DFT results

3R-MoS2, [11-20] axis strained uniaxially by +3.6% by GFN1-xTB (tight binding) (remark: doubtful: it relaxed to a cell whose proportions differ from the given one's by over 8%) -> theoretical direct band gap 1.219 eV
Sb2Te3 (Pnma, no. 62), +2.4% uniaxial deformation along [001], cell otherwise fixed by HSE06@PBE -> theoretical direct band gap 0.837 eV
ordered Hf0.5Ti0.5O2 (P-4m2, no. 115) by LDA -> theoretical direct band gap 2.325 eV
rock-salt LiCl (Fm-3m) by PBE0@PBE -> theoretical direct band gap 8.560 eV [experimental value: band gap = 9.3 eV (NaCl structure)]
InGaScAlO6 (Cm, no. 8), +2.4% equibiaxial strain in (001) by PBE -> theoretical direct band gap 2.624 eV
sphalerite ZnSe, +3% equibiaxial strain in (001) by r2SCAN -> theoretical direct band gap 1.654 eV [experimental value: unstrained ZnSe (zincblende, F-43m): band gap = 2.7 eV (298 K)]
BaFCl (F-43m) by PBE -> theoretical direct band gap 5.764 eV
Ba3ZrSn2O9 (P-3m1, no. 164) by PBE0 -> theoretical direct band gap 5.100 eV
SiO2 (C2/c, no. 15), [010] axis strained uniaxially by -1.5% by HSE06 -> theoretical direct band gap 7.524 eV [experimental value: unstrained SiO2 (P42/mnm): optical gap = 8.75 eV (single crystal, 290 K, optical absorption threshold)]
InGaAl2P4 (Pm, no. 6), shear strain of +6.75% between the [001] and [100] directions by GW (G₀W₀@PBEsol) -> theoretical direct band gap 2.122 eV
CaMgTe2 (P3m1, no. 156), +2.4% equibiaxial strain in (0001) by PBE0@PBE -> theoretical direct band gap 3.491 eV
HfSn3S2Se6 (P3m1, no. 156), -0.8% equibiaxial strain in (0001) by LDA -> theoretical direct band gap 0.732 eV